First-principles data

Calculations on Zn2Li3SbO6 (C2/m) with PET-OMat-S (machine-learned potential) yield a V/N of 10 Å³/atom.
Calculations on AlB2P3 (R32) with GGA-PBE yield a V/N of 18 Å³/atom.
Calculations on CdLiF3 (Pm-3m) with GGA-PBEsol yield a V/N of 17 Å³/atom.
With MACE-MPA-0 (machine-learned potential), we obtain for Ni2PtFe (P2/m) (+0.75% (010) biaxial strain) a V/N of 13 Å³/atom.
Calculations on TiSi3C4 (P3m1) with GFN1-xTB (tight binding) yield a V/N of 11 Å³/atom.
Calculations on Al2InP2As (Imm2) with LDA yield a V/N of 22 Å³/atom.
With r²SCAN, we obtain for V2ZrSi2 (I4/mmm) a V/N of 15 Å³/atom.
Calculations on α-Si3N4 (-0.5% (0001) biaxial strain) with PET-OMat-S (machine-learned potential) yield a V/N of 11 Å³/atom. Experimentally, unstrained Si3N4 (P31c) has a volume of 10.49 Å³/atom (diffraction).
With LDA, we obtain for corundum-type Ga2O3 ([0001] axis strained uniaxially by +2%) a V/N of 10 Å³/atom. In experiments on unstrained Ga2O3 (C2/m), the volume is 10.44 Å³/atom (273 K, diffraction).
With GGA-PBEsol, we obtain for Nb4NaO5F (P4/mmm) (+1% (001) biaxial strain) a V/N of 13 Å³/atom.
Calculations on Ni2In-type Mg2Ge with GGA-PBEsol yield a V/N of 19 Å³/atom.
Calculations on NbTiO4 (Pmn2_1) with PET-OMat-S (machine-learned potential) yield a V/N of 12 Å³/atom.
With r²SCAN+SOC, we obtain for MoSiC2 (P3m1) (+2% biaxial strain in the (10-10) plane) a V/N of 12 Å³/atom.
Calculations on BiSbO4 (Cmmm) (12 GPa) with GGA-PBEsol yield a V/N of 13 Å³/atom. Measurements on BiSbO4 (C2/c) at ambient pressure find a volume of 12.86 Å³/atom (293 K, diffraction).
With SevenNet-0+D3(BJ) (machine-learned potential), we obtain for Pt3Ta2Se8 (Pbam) (-2% biaxial strain in the (001) plane) a V/N of 21 Å³/atom.
Calculations on Ga3PbCo3Mn (R3) (-1% (0001) biaxial strain) with PET-OMat-S (machine-learned potential) (remark: doubtful: it relaxed to a cell whose proportions differ from the given one's by over 8%) yield a V/N of 15 Å³/atom.
Calculations on RuGe2 (Cmce) with PET-MAD-S 1.6 (machine-learned potential) yield a V/N of 16 Å³/atom.
Calculations on TaNbC2 (P-6) (+2.4% biaxial strain in the (0001) plane) with GGA-PBEsol yield a V/N of 12 Å³/atom.
With RPBE, we obtain for ZnSn2O3 (Cmm2) (remark: doubtful: it relaxed to a cell whose proportions differ from the given one's by over 8%) a V/N of 22 Å³/atom.
With PET-OMat-S (machine-learned potential), we obtain for Nb2Ta8C5 (C2/m) ([100] axis strained uniaxially by +4.5%) a V/N of 14 Å³/atom.
With GGA-PBEsol, we obtain for NiPd2PtSi4 (Pm) (6 GPa) a V/N of 14 Å³/atom.
With GGA-PBE, we obtain for ZrLi4S3O (Cmc2_1) ([100] axis strained uniaxially by -1.6%) a V/N of 18 Å³/atom.
Calculations on SnPbCs2Br6 (P4/mmm) (+1.2% (110) biaxial strain) with GGA-PBE yield a V/N of 43 Å³/atom.
Calculations on Zn3S2Te (P3m1) with PET-OMat-S (machine-learned potential) yield a V/N of 23 Å³/atom.